Crystal & Space group & Case & Method & Remark & Result & lab value \\
\hline
Ca2ThS4 & Cmmm & -4.5% uniaxial strain along [001] & DFT (LDA) & - & calculated minimum direct energy gap 2.188 eV & - \\
Mg2ScTaO6 & R3, No. 146 & - & DFT-PBEsol & - & C13 100.5 GPa; C33 265.7 GPa; C44 88.71 GPa; isotropic Poisson ratio (VRH) 0.276; longitudinal sound speed in the polycrystalline material 7.129 km/s; polycrystalline transverse sound velocity 3.966 km/s & - \\
Cd4SSe3 & I-42m, No. 121 & - & DFT (r2SCAN) & - & min. optical phonon freq. at Γ (imag. as negative) 44.37 1/cm & - \\
Cd3SnSe4 & I-42m & +2% uniaxial strain along [100], other dimensions held & hybrid DFT (HSE06) & - & calculated minimum direct energy gap 2.151 eV; strain energy per atom 2.087 meV/atom; longitudinal stress in uniaxial tension (+) or compression (−) 1.067 GPa & - \\
HgZn5S4Se2 & P3m1, No. 156 & - & DFT-PBEsol & without LO-TO splitting & top zone-centre optical mode 332 1/cm & - \\
strontium hexafluoroplumbate & Fm-3m, No. 225 & - & r2SCAN+SOC & - & mean atomic volume 22.4 Å³/atom & SrPbF6 (P42/mmc): volume = 15.20 Å³/atom (diffraction) \\
BaPtSnSi2 & I4mm, No. 107 & - & HSE12s & - & mean density of states in a window of roughly ±0.4 eV centred on EF 0.293 states/eV per atom; highest Γ-point phonon frequency of the simulation cell 299.7 1/cm; energy of mixing ΔE_mix (reference states: BaPtSn3 and BaPtSi3, both in space group I4mm) 50.28 meV/atom & - \\
Ba2CdH6 & P-3m1, No. 164 & - & TM & - & directionally averaged hole effective mass (harmonic mean) 0.617 m_e & - \\
Na2Li2CaP2 & R-3m, No. 166 & ε = -2.4% along [1-100], all other strain components zero & DFT (r2SCAN) & - & average nearest-neighbor distance 2.674 Å; shortest P nearest-neighbour distance 2.473 Å; longest P–X distance (X = first-shell neighbor) 2.520 Å & - \\
Mo2WAl & Fm-3m, No. 225 & - & MS2 & - & mean atomic volume 15.2 Å³/atom & - \\
L12 Pt3Al & - & - & WC & - & mean density of states in a window of roughly ±0.2 eV centred on EF 0.682 states/eV per atom; average vF 3.846 10⁵ m/s & - \\
BaTiN2 & P4/nmm, No. 129 & - & DFT (r2SCAN) & - & lattice parameter a 3.985 Å; c-axis length 8.040 Å; ρ 5.546 g/cm^3; average nearest-neighbor distance 2.136 Å & - \\
RbKO2 & C2/c, No. 15 & ε_[001] = +0.75%, uniaxial & DFT (r2SCAN) & - & strain energy per atom 0.106 meV/atom; longitudinal stress in uniaxial tension (+) or compression (−) 0.224 GPa & - \\
BaCa3Zn2 & P4mm & - & DFT (r2SCAN) & - & polycrystalline shear modulus in the Voigt-Reuss-Hill approximation 14.70 GPa; Young's modulus (Voigt–Reuss–Hill average) 36.24 GPa; C11 45.34 GPa; C12 10.44 GPa; C13 13.91 GPa; C33 36.82 GPa & - \\
ScZrGe & P4/nmm, No. 129 & - & r2SCAN+D3(BJ)-ATM & - & mean density of states in a window of roughly ±0.2 eV centred on EF 0.595 states/eV per atom & - \\
BaWO4 & I41/amd & - & DFT (r2SCAN) & without LO-TO splitting & top zone-centre optical mode 957 1/cm & BaWO4 (scheelite, tetragonal, I41/a): highest zone-centre phonon = 924 cm⁻¹ (powder, Raman) \\
SrPtBi2 & Cmmm, No. 65 & - & PET-OMAD-S (machine-learned potential) & without LO-TO splitting & top zone-centre optical mode 154 1/cm & - \\
Y2SiTe & I41/amd, No. 141 & at the lattice parameters of Y2SiSe & DFT (r2SCAN) & doubtful & bulk resistivity at room temperature 26.8 μΩ cm & - \\
SrAu2CuGe & Imm2, No. 44 & - & rVV10 & - & calculated VBM–CBM gap 0.00 eV & - \\
Ir2NiAgAl4 & Cmmm & - & DFT-PBEsol & - & mean atomic volume 13.6 Å³/atom & - \\
CaScLi2Ga2 & P-3m1 & +4.5% biaxial strain in the (0001) plane, other dimensions held & DFT (r2SCAN) & - & average nearest-neighbor distance 2.900 Å; shortest Li nearest-neighbour distance 2.736 Å; longest Li–X distance (X = first-shell neighbor) 3.414 Å & - \\
La4SnSe3 & I4/mmm, No. 139 & ε = +1.6% along [100], all other strain components zero & optB88-vdW & - & mean density of states in a window of roughly ±0.2 eV centred on EF 0.503 states/eV per atom & - \\
LiAl2BiO6 & R3 & - & r2SCAN+D3(BJ) & - & average electron effective mass 0.42 m_e & - \\
CaC2-type barium peroxide & - & -3% equibiaxial strain in (110) & DFT-PBEsol & without LO-TO splitting & top zone-centre optical mode 944 1/cm & unstrained BaO2 (I4/mmm): highest zone-centre phonon = 843 cm⁻¹ (powder, Raman) \\